Calculated properties

zircon-type CeVO4
functional: revPBE
E_form: -2.87 eV atom⁻¹

rock-salt NaBr (Fm-3m)
functional: r2SCAN0
remark: of the electrons alone, at long wavelengths
refractive index: 1.62
optical birefringence: 0.000
measured: refractive index 1.631 (at 750 nm)

cobalt sulfide CoS2 (Pa-3)
functional: DFT (PBEsol)
E_form: -0.51 eV atom⁻¹
measured: formation enthalpy -140.2 kJ/mol (cattierite, 298 K)

zincospiroffite (Zn2Te3O8)
functional: r2SCAN+D4
E_form: -1.32 eV atom⁻¹
measured: formation enthalpy -1722 kJ/mol (powder, 298.15 K, acid-solution calorimetry in 5 N HCl)

D023 HfAl3 (I4/mmm)
functional: PBE+D3
E_form: -0.42 eV atom⁻¹
measured: formation enthalpy -148 kJ/mol (give or take 0.021, at 300 K, by direct drop calorimetry)

chromium silicide Cr5Si3 (I4/mcm)
functional: revPBE
E_form: -0.28 eV atom⁻¹
measured: formation enthalpy -270 kJ/mol

NdN (Fm-3m)
functional: HSEsol
E_form: -1.53 eV atom⁻¹
measured: formation enthalpy -327 kJ/mol (rock salt)

Ba5In4Te4S7 (Imm2)
functional: vdW-DF3-opt2
E_form: -1.37 eV atom⁻¹

C15 LaRu2 (Fd-3m)
functional: rev-vdW-DF2
cell parameter a: 7.662 Å
measured: a = 7.702 Å (cubic Laves phase, MgCu2 type)

monoclinic Li2ZrO3 (C2/c)
functional: vdW-DF-cx
cell parameter a: 5.340 Å
unit-cell parameter b: 9.061 Å
c lattice constant: 5.370 Å
unit-cell angle β: 111.36 degrees
measured: a = 5.422, b = 9.022, c = 5.419 Å (neutron powder diffraction, on the paper's own axes)

AlB2-type HfB2
functional: rev-vdW-DF2
cell parameter a: 3.136 Å
c lattice constant: 3.483 Å
measured: a = 3.14, c = 3.47 Å (C32)

Ce3Pd3Bi4 intermetallic (I-43d)
functional: PBE+D3
calculated electronic band gap: 0.21 eV

KEuGeS4 (P2_1), lattice parameters and atomic positions from r2SCAN+rVV10
functional: HISS
calculated electronic band gap: 1.64 eV
measured: band gap 1.71 eV

sodium ytterbium sulfide NaYbS2 (R-3m)
functional: revPBE+D3
cell parameter a: 3.889 Å
c lattice constant: 19.277 Å
measured: a = 3.91, c = 20 Å (diffraction)

Li3NiCoMnO6 (C2)
functional: vdW-DF-cx
spin contribution to the Ni magnetic moment: 1.41 Bohr magnetons
spin contribution to the Mn magnetic moment: 2.41 Bohr magnetons

sillenite Bi12GeO20, r²SCAN-relaxed geometry
functional: HSE06 hybrid DFT
calculated minimum direct energy gap: 3.97 eV

GdFe3(BO3)4 (R32)
functional: DFT (PBE)
spin contribution to the Gd magnetic moment: 6.82 Bohr magnetons
spin contribution to the Fe magnetic moment: 3.79 Bohr magnetons

Sr2AlNbO6 (Fm-3m)
functional: DFT (PBE)
remark: of the electrons alone, at long wavelengths
refractive index: 2.14
optical birefringence: 0.000

Ba2ZnSi2O7 (C2/c)
functional: revPBE+D3
remark: of the electrons alone, at long wavelengths
refractive index: 1.77
optical birefringence: 0.0279

KNb3O8 (Cmcm)
functional: r2SCAN0
E_form: -2.88 eV atom⁻¹

Ni3V2O8 (Cmce)
functional: PBE0
net magnetic moment μ: 0.15 μB per atom

alpha-NaVO3 (C2/c)
functional: revTPSS
atomic volume: 14.5 Å³/atom
measured: NaVO3 (Cc): volume 13.74 Å³/atom (diffraction)

natrotantite (Na2Ta4O11)
functional: PBE+D3
E_form: -2.77 eV atom⁻¹

sodium indium telluride NaInTe2 (I4/mcm), lattice parameters and atomic positions from r2SCAN+rVV10
functional: r2SCAN+rVV10 with independent particles and HSE06's gap, where absorption reaches 1 per μm
remark: by direct transitions alone, 1.00 eV above the indirect gap
calculated optical band gap energy: 2.35 eV

KAsSe2 (Cc)
functional: AM05
calculated minimum direct energy gap: 1.75 eV

chalcopyrite CuFeS2
functional: r2SCAN meta-GGA
calculated minimum direct energy gap: 0.72 eV
measured: CuFeS2 (I-42d): smallest direct gap 0.76 eV (film, spectroscopic ellipsometry)

monoclinic ZnAs2
functional: vdW-DF2
calculated electronic band gap: 0.00 eV
measured: band gap 1.05 eV (monoclinic, exciton optical spectroscopy)

B2 PdAl (Pm-3m)
functional: r2SCAN0
atomic volume: 14.0 Å³/atom

Na7Co2O6 (C2/c)
functional: HSE06 hybrid DFT
atomic volume: 14.3 Å³/atom
measured: volume 14.47 Å³/atom (diffraction)

CoSb2O6 (P42/mnm)
functional: DFT-LDA
remark: in its own antiferromagnetic order
net magnetic moment μ: 0.00 μB per atom

SnF4 (I4/mmm)
functional: DFT (PBE)
c lattice constant: 8.810 Å
measured: a = 4.048, c = 7.93 Å (SnF4 type)

α-CsCl (Pm-3m)
functional: r2SCANh
remark: of the electrons alone, at long wavelengths
refractive index: 1.63
optical birefringence: 0.000
measured: refractive index 1.64 (at 589.3 nm)